First-principles data

## zinc sulfide ZnS (space group P3m1, No. 156)
r2SCAN+D3(BJ) results
calculated band gap: 2.74 eV
expt.: ZnS (zinc blende, F-43m): band gap 3.68 eV (direct, bulk)

## niobium boride Nb$_3$B$_4$ (space group Immm, No. 71)
HSE03 results
calculated band gap: 0.00 eV
expt.: band gap 0 eV (metallic, no gap)

## PCl$_3$ (space group P6$_3$, No. 173), at 0.5 GPa
GLLB-SC results
calculated band gap: 6.23 eV

## InSbS3 (space group Pnma)
DFT-HSE06 results
calculated band gap: 2.21 eV

## Mo2IrRh (space group I4/mmm)
DFT (LDA) results
calculated band gap: 0.00 eV

## MoP (space group P-6m2), +2% biaxial strain in the (11-20) plane, other dimensions held
HISS results
calculated band gap: 0.00 eV
expt.: unstrained MoP (P-6m2): band gap 0 eV (a metal, no gap)

## ordered Mg$_{0.75}$Zn$_{0.25}$Se (space group R$\bar{3}$m, No. 166)
DFT-HSE06 results
calculated band gap: 1.77 eV

## NaMgBN2 (space group I-4m2)
AM05 results
calculated band gap: 2.06 eV

## MgBi2O6 (space group C2/m)
DFT-r2SCAN results
calculated band gap: 0.43 eV
expt.: MgBi2O6 (P42/mnm): optical gap 1.8 eV (at an unstated temperature, on a degenerate n-type polycrystal)

## barium telluride BaTe (space group P6$_3$/mmc, No. 194), at 1.5 GPa
DD-r2SCANH results
calculated band gap: 2.96 eV

## ordered CsSnBr$_{0.5}$Cl$_{2.5}$ (space group Cm, No. 8)
DFT-HSE06 results
calculated band gap: 3.38 eV

## silver thallium bismuth oxide Ag$_3$Tl$_2$BiO$_6$ (space group C2/m, No. 12), biaxial ε$_∥$ = +0.8%, (100) plane
DFT-r2SCAN results
calculated band gap: 1.37 eV

## ordered Mg$_{0.5}$Cd$_{0.5}$S (space group P$\bar{4}$m2, No. 115), biaxial ε$_∥$ = -1.2%, (001) plane
DFT-HSE06 results
calculated band gap: 3.01 eV

## titanium selenide Ti$_3$Se (space group R$\bar{3}$c, No. 167)
PBEsol+U results
calculated band gap: 0.00 eV

## rhombohedral perovskite BiAlO$_3$
DFT-PBEsol results
calculated band gap: 2.81 eV

## gold cadmium iodide Au$_2$CdI$_4$ (space group P$\bar{4}$2m, No. 111), lattice parameters set to Ag$_2$CdI$_4$ values
DFT-HSE06 results
calculated band gap: 1.86 eV